Calculated properties

Task: estimate the DFT-PBEsol result for PtPdNi2Ge4 in Pm (+1.5% biaxial strain in the (001) plane).
Answer: density of states N(E) averaged over approximately E$_{F}$ ± 0.2 eV 0.291 states/eV per atom, strain energy per atom 3.965 meV/atom and mean in-plane normal stress in the tension-positive convention 2.916 GPa

Q: What does PET-MAD-S 1.6 (machine-learned potential) give for BaCdF$_{4}$ in P4/mmm (remark: doubtful: the cell is unstable against strain in DFT)?
A: The single-crystal elastic constant C11 is 104.5 GPa, the single-crystal elastic constant C12 is 57.61 GPa, the single-crystal elastic constant C13 is 56.54 GPa, the single-crystal elastic constant C33 is 143.6 GPa and the single-crystal elastic constant C44 is -25.60 GPa.

Q: What does DFT-PBE give for Ba$_{3}$SiSe in P3m1 (remark: without LO-TO splitting)?
A: The highest phonon wavenumber at q = 0 (without LO–TO splitting) is 215 cm^-1.

Task: estimate the WC result for ferrous chloride (FeCl$_{2}$) in C2/m ([010] axis strained uniaxially by +1.5%) (remark: not the ground state).
Answer: magnetic moment 0.00 μ_B/atom
In experiments on unstrained FeCl2 (R-3m), the saturation moment per atom is 1.467 μB (single crystal, in a saturating field, 4.2 K, saturation magnetisation above the metamagnetic transition).

Task: estimate the MACE-MPA-0 (machine-learned potential) result for Fe$_{5}$Pt$_{3}$Ni$_{4}$ in Pm ((001) in-plane biaxial strain of -1.2%).
Answer: V/N 12.6 Å³/atom

Task: estimate the DFT-PBE result for MoWO$_{6}$ in P4/mmm ((001) in-plane biaxial strain of +1.5%).
Answer: strain energy per atom 10.86 meV/atom and mean in-plane normal stress in the tension-positive convention 8.316 GPa

Task: estimate the DFT-PBEsol result for Ti5NiBSi2 in Amm2 (+1% biaxial strain in the (001) plane).
Answer: density of states N(E) averaged over approximately E$_{F}$ ± 0.2 eV 0.941 states/eV per atom, strain energy per atom 2.378 meV/atom and mean in-plane normal stress in the tension-positive convention 2.887 GPa

Q: What does PET-MAD-S 1.6 (machine-learned potential) give for GeSn$_{2}$N$_{4}$ in Pm?
A: The formation energy is 0.12 eV per atom.

Q: What does DFT-PBE give for brownmillerite Sr$_{2}$In$_{2}$O$_{5}$?
A: The a-axis lattice constant is 15.96 Å, the lattice parameter b is 6.134 Å, the unit-cell edge length c is 5.910 Å, the density ρ is 5.566 g/cm^3, the average nearest-neighbor distance is 2.184 Å and the min. O–1NN distance is 2.046 Å.
Experimentally, Sr2In2O5 (Ima2) has a = 15.84, b = 6.049, c = 5.81 Å (diffraction, on the paper's own axes).

Task: estimate the DFT-PBEsol result for Pb$_{2}$TiHfO$_{6}$ in Amm2 (P = 3 GPa) (remark: doubtful).
Answer: electron band mass 0.96 m₀

Q: What does DFT-PBE give for MnCuZnAl in P4mm (at 4 GPa)?
A: The density of states N(E) averaged over approximately E$_{F}$ ± 0.2 eV is 0.430 states/eV per atom, the avg. Fermi velocity v$_{F}$ is 4.512 10⁵ m/s, the spin polarisation of the electronic states near the Fermi level is -22.58 % and the largest atomic spin magnetic moment is 2.450 μB.

Q: What does DFT-PBE give for C54 TiSi2 in Fddd (-1.5% biaxial strain in the (010) plane)?
A: The maximum first-shell Ti–neighbour separation r$_{max}$ is 2.791 Å and the strain along the (010) plane normal is 0.254 %.

Q: What does DFT-PBE give for ScH$_{2}$F in P4/mmm (at the lattice parameters of InH$_{2}$F)?
A: The average nearest-neighbor distance is 1.967 Å and the mean Sc-site bond distance (CN = 4) is 1.897 Å.

Q: What does DFT-r2SCAN give for Hf$_{4}$ZrO$_{10}$ in C2/m (remark: doubtful: it includes the strain energy of another functional's geometry)?
A: The formation energy is -3.82 eV per atom.

Q: What does PET-MAD-S 1.6+D3(BJ) (machine-learned potential) give for YScGaN3 in Cm (+4.5% biaxial strain in the (001) plane)?
A: The V/N is 12.6 Å³/atom.

Task: estimate the SevenNet-0 (machine-learned potential) result for TiNbO$_{4}$ in R-3m.
Answer: formation energy -2.62 eV per atom